{"compound": "Heusler Co2MnSi", "experiment": "ordered moment 0.75 μB (Heusler, for Co), ordered moment 3.6 μB (L21, for Mn)", "method": "B3LYP", "spin moment of Co [μB]": 1.06, "spin moment of Mn [μB]": 3.34}
{"compound": "pyrite-type CoSe2", "method": "BLYP", "spin moment of Co [μB]": 0.97}
{"compound": "CoPt3", "space_group": "Pm-3m", "experiment": "ordered moment 1.64 μB (Cu3Au type, for Co, atomically ordered), ordered moment 0.26 μB (for Pt, polarized neutron diffraction)", "method": "vdW-DF-cx", "spin moment of Co [μB]": 1.96, "spin moment of Pt [μB]": 0.32}
{"compound": "CsCl-type CoAl", "method": "MS2", "spin moment of Co [μB]": 0.63}
{"compound": "Co2MnGe", "space_group": "Fm-3m", "experiment": "ordered moment 0.93 μB (for Co, XMCD), ordered moment 3.6 μB (L21, for Mn)", "method": "RPBE", "spin moment of Co [μB]": 1.02, "spin moment of Mn [μB]": 3.04}
{"compound": "LuCo3B2", "space_group": "P6/mmm", "method": "DFT-PBE", "spin moment of Co [μB]": 0.00}
{"compound": "rutile-type CoF2", "experiment": "ordered moment 2.57 μB (for Co, at a low temperature)", "method": "rev-vdW-DF2", "spin moment of Co [μB]": 2.50}
{"compound": "YCo3B2", "space_group": "P6/mmm", "method": "DFT-PBEsol", "spin moment of Co [μB]": 0.00}